Calculated properties

Task: estimate the HSE06 result for ScY$_2$AlGaN$_5$ in #8.
Answer: computed smallest direct gap 3.429 eV and hole mass (harmonic mean over directions) 1.826 m_e

Q: What does PET-OMat-S (machine-learned potential) give for WCo$_2$ in #227?
A: The bulk modulus is 232 GPa.

Q: What does WC give for Au$_2$ZnSiS$_2$Te$_2$ in #5?
A: The computed band gap is 1.21 eV.

Task: estimate the B1WC result for ordered Mg$_{0.25}$Hg$_{0.75}$Se$_{0.25}$Te$_{0.75}$ in #160.
Answer: computed band gap 0.45 eV

Q: What does PBEsol+D3 give for AgCuS in #63 (remark: doubtful: it relaxed to a cell whose proportions differ from the given one's by over 8%; without LO-TO splitting)?
A: The highest zone-center phonon frequency is 333 cm-1.

Q: What does r²SCAN give for Zr3O in P6322?
A: The volume is 18.0 Å³/atom.
As measured, Zr3O (R-3c) has a volume of 17.83 Å³/atom (diffraction).

Q: What does HSE06 give for Ba$_2$LaNbO$_6$ in #12 (-3% uniaxial strain parallel to [010])?
A: The longest distance from Nb to its first shell of neighbours is 2.004 Å and the mean transverse strain is 0.905 %.

Q: What does GGA-PBEsol give for ScBiO$_4$ in #65 (at 4 GPa)?
A: The mean electron effective mass is 0.22 m_e.

Q: What does r2SCAN+D3(BJ) give for Ga$_6$TeSe$_2$S$_3$ in #156 (+1.5% uniaxial strain parallel to [1$\bar{1}$00])?
A: The computed smallest direct gap is 0.347 eV.

Task: estimate the r²SCAN result for Cu$_2$SnTe$_3$ in #44.
Answer: volume 28.7 Å³/atom

Task: estimate the LDA result for K3AuGe4 in Pmmn.
Answer: computed smallest direct gap 0.825 eV

Task: estimate the GLLB-SC result for C3S8 in P-1.
Answer: computed band gap 2.37 eV